CuAgAu2 in P4/mmm, (001) surface / DFT (LDA) / specific surface energy: 1.32 J m-2
NaInSn2 in P212121 / DFT (r2SCAN) / density ρ: 5.20 g cm⁻³ / energy above the convex hull of competing phases: 3 meV/atom / energy of cohesion: 2.69 eV/atom
Ca2 Ga3 Pd4 in No. 64 / DFT (r2SCAN) / heat of formation: -0.80 eV/atom
Pt1 Sr3 Zn2 in No. 62 / DFT (r2SCAN) / shear modulus G: 15 GPa / Young's modulus (Y): 39 GPa
Co1 Ni1 Pt2 in No. 123, neutral cobalt vacancy (VCo) / DFT (r2SCAN) / vacancy-induced Δμ_tot: -1.76 μB
N1 Ni2 Zr6 in No. 12 / DFT (r2SCAN) / elongation of the equilibrium morphology: 1.01 / flatness of the Wulff construction: 1.024 / percentage of total facet area from the dominant form in the equilibrium morphology: 27 % / area-weighted mean surface energy from the Wulff construction: 1.89 J m-2 / energy of formation for a particle 5 nanometres in size: -0.405 eV/atom / sphericity of the Wulff shape: 0.95
Zr2TiN in Immm, (103) surface / DFT (r2SCAN) / specific surface energy: 1.78 J m-2
Ga2 O6 Sr3 in No. 167 / DFT (r2SCAN) / density ρ: 5.74 g cm⁻³ / energy above the convex hull of competing phases: 56 meV/atom / energy of cohesion: 5.16 eV/atom
Al1 La3 S7 Zn1 in No. 173 / hybrid DFT (HSE06) / net spin moment: 0.00 μB per atom
Al9 N1 Sb8 in No. 1 / DFT (r2SCAN) / shear modulus G: 33 GPa / Young's modulus (Y): 83 GPa
Ag1 Hf4 Pd1 in No. 123 / r²SCAN+rVV10 / heat of formation: -0.31 eV/atom
Na1 Sm1 Te2 in No. 166 / hybrid DFT (HSE06) (remark: 4f levels left out) / calculated E_gap: 1.74 eV
SrCd3O4 in C2/m / hybrid DFT (HSE06) / calculated E_gap: 1.82 eV
N1 Ti4(2 0 1) surface in No. 65 / DFT (r2SCAN) / energy of hydrogen adsorption with the regularized-restored SCAN (r²SCAN) functional: -1.51 eV
Ru1 Ta4(1 0 0) surface in No. 87 / r²SCAN+rVV10 / specific surface energy: 3.27 J m-2
C4H4N8 in No. 14 / a learned potential, on slabs that it relaxed and DFT didn't / average surface energy of the equilibrium crystal shape from slabs relaxed with a machine-learned potential rather than DFT: 0.19 J m-2 / area fraction of the dominant facet family in the Wulff shape (MLIP-relaxed slabs, no DFT relaxation): 38 % / Wulff shape flatness (MLIP-relaxed slabs, no DFT relaxation): 4.43 / Wulff shape elongation (MLIP-relaxed slabs, no DFT relaxation): 1.07 / ECS sphericity from MLFF-relaxed slabs without DFT relaxation: 0.633
Ag2 Ge1 S4 Sr1 in No. 23 / DD-r²SCANH with spin-orbit coupling / calculated E_gap: 1.83 eV [experiment: Ag2 Ge1 S4 Sr1 (tetragonal Ag2BaGeS4 type, I-42m): band gap = 1.73 eV (powder, diffuse reflectance)]
V2WO6 in P42/mnm, (110) surface, slab: large / DFT (r2SCAN) / ΔE_NH3* (r2SCAN): -1.28 eV
europium (Eu) in No. 67 / r²SCAN+rVV10 / heat of formation: 0.00 eV/atom
Ba1 Ga1 La1 O4 in No. 19 / DFT (r2SCAN) / mean atomic volume: 15.4 Å³/atom [experiment: volume = 15.42 Å³/atom (diffraction)]
Cu1 Rb1 Se4 Sm2(1 3 0) surface in No. 63 / DFT (r2SCAN) / specific surface energy: 0.40 J m-2
As2 Yb1 Zn2 in No. 164 / hybrid DFT (HSE06) / calculated direct band gap: 0.83 eV / calculated band-gap energy (incl. SOC): 0.50 eV
K1 O9 V4 in No. 7 / r²SCAN+U (remark: the magnetic order is undecided) / net spin moment: 0.07 μB per atom
Cd3 Li1 Pd1 in No. 63 / DFT (r2SCAN) / net spin moment: 0.00 μB per atom